Simulation summary

Q: What does MACE-MPA-0 (machine-learned potential) give for the neutral O vacancy (V_O) (next to 2 Ga and 1 Ta) in Ga2TaSbO8 (No. 65) (relative to the pure elements, supercell of 24 atoms)?
A: The formation energy is 4.1 eV.

Q: What does GGA-PBEsol give for BaPtZn (No. 194)?
A: The density of states within about 0.4 eV of the Fermi level is 0.434 states/eV per atom.

Task: estimate the WC result for a (0001)-oriented film of TiCo3 (approximately 8 Å thick, with Mn on the outermost Ti sites).
Answer: net magnetic moment 1.0 μB/atom

Task: estimate the r²SCAN result for the (001) surface plane of GdFeO3-type BiMnO3 (8.1 Å thick film).
Answer: net magnetic moment 0.8 μB/atom

Task: estimate the r²SCAN result for NaMgCuF6 (No. 149) (remark: doubtful).
Answer: mean electron effective mass 5.98 m_e

Q: What does mBEEF give for Ti5Ta2Pd (No. 42)?
A: The density of states within about 0.4 eV of the Fermi level is 1.298 states/eV per atom.

Experiment gives Co2B (I4/mcm) an ordered moment of 0.764 μB (for Co, saturation magnetization).
Task: estimate the r²SCAN result for Co2B (No. 140).
Answer: density of states within about 0.4 eV of the Fermi level 0.646 states/eV per atom, spin polarisation near the Fermi level -60.13 % and largest spin moment on one atom 1.451 μB

Q: What does HSE give for La2Mn2CGe2 (No. 12)?
A: The calculated band gap is 0.0 eV.

Q: What does r²SCAN give for the neutral In vacancy (V_In) (site 5 of 5) in Ca3MgIn12 (No. 123) (32 atoms/cell)?
A: The density of states within about 0.4 eV of the Fermi level is 0.484 states/eV per atom.

Q: What does PBEsol+D3(BJ) give for the neutral N vacancy (V_N) (site 3 of 3) in Ga6N5P (No. 146) (24 atoms/cell) (remark: doubtful: the moment doesn't fit the electron count, so bands are partly filled on this k-mesh)?
A: The net spin moment of the cell is 0.879 μB and the largest spin moment on one atom is 0.151 μB.

Task: estimate the r²SCAN+SOC result for the (110) surface plane of Ba2SrCa (No. 216) (6.6 Å thick film).
Answer: work function 2.4 eV

Q: What does GGA-PBEsol give for Si substituting for In (Si_In) (8-fold site) in In10Sn4Bi (No. 87) (1 out of 20) (remark: doubtful)?
A: The substitution energy is 1.0 eV.

Task: estimate the HSE06+D3(BJ) result for a neutral Bi vacancy (next to 4 S and 2 Te) in Bi3SbS2Te4 (P1) (30-atom cell).
Answer: calculated gap between filled and empty levels 0.000 eV

Q: What does WC give for the (100) surface plane of ScHfCu (No. 129) (6.3 Å thick film)?
A: The work function is 2.9 eV.

Task: estimate the HSE result for the (110) surface plane of W5Mo3 (No. 123) (11.1 Å thick film).
Answer: work function 4.8 eV

Task: estimate the r²SCAN result for AuAg2In (No. 139).
Answer: density of states within about 0.4 eV of the Fermi level 0.286 states/eV per atom

Q: What does LDA give for the neutral Ge vacancy (V_Ge) (site 4 of 5) in SnGe11 (No. 21) (24-atom simulation cell, Sn-rich chemical potentials)?
A: The formation energy is 2.4 eV.

Q: What does r²SCAN give for Pb4GeSe5 (No. 79)?
A: The volume is 28 Å³/atom.

Q: What does mBEEF give for La4GaSb (No. 15)?
A: The density of states within about 0.4 eV of the Fermi level is 1.039 states/eV per atom.

Q: What does r²SCAN+rVV10 give for Zn substituting for Co in Sc4IrCo2 (R-3m) (1 in 8)?
A: The density of states within about 0.4 eV of the Fermi level is 0.553 states/eV per atom.

Q: What does HSE give for Li substituting for Hg (Li_Hg) in zinc-blende HgSe (x_Li = 6.25%)?
A: The calculated gap between filled and empty levels is 0.000 eV.

Q: What does HSE give for the (110) surface plane of FePt4Pd (No. 123) (5.8 Å thick film)?
A: The net magnetic moment is 0.8 μB/atom.

Q: What does r²SCAN give for a neutral Hf vacancy in HfIn2 (P4/mmm) (24-atom cell, Hf-rich)?
A: The formation energy is 1.5 eV.

Q: What does HSE give for KBaHgSb (No. 216)?
A: The calculated band gap is 1.3 eV.

Task: estimate the BEEF-vdW result for the (100) surface of U2Ni2Sn (P4/mbm) (10.0 Å film) (remark: doubtful).
Answer: work function 3.7 eV

Q: What does HSE give for a (110) film of MgSbSe2Br (about 11 Å thick (on the ordered crystal's own axes), with I for the outermost Br)?
A: The calculated band gap is 2.3 eV.

Q: What does GGA-PBEsol give for the neutral Pd vacancy (V_Pd) in La2PdCu3 (No. 69) (36 atoms/cell)?
A: The density of states within about 0.4 eV of the Fermi level is 0.631 states/eV per atom.

Q: What does r²SCAN give for Fe substituting for Pt (Fe_Pt) in V7Pt (No. 229) (1 out of 4)?
A: The substitution energy is 1.4 eV.

Task: estimate the PET-OMAD-S (machine-learned potential) result for Mg2CdN2 (I4/mmm).
Answer: formation energy -0.4 eV/atom

Task: estimate the r²SCAN result for the (11-20) surface plane of Sc2AsS (No. 166) (13.1 Å thick film).
Answer: density of states within about 0.2 eV of the Fermi level 0.497 states/eV per atom

Q: What does LAK give for the neutral Se vacancy (V_Se) (site 1 of 3) in Pb6Se5Te (No. 12) (36 atoms/cell) (remark: doubtful)?
A: The calculated widest gap near the Fermi level is 0.434 eV.

Task: estimate the DD-RSH-CAM result for Cu substituting for Zn (Cu_Zn) (site 3 of 3) in MgZn3Se3Te (No. 160) (1 out of 12).
Answer: calculated gap between filled and empty levels 0.000 eV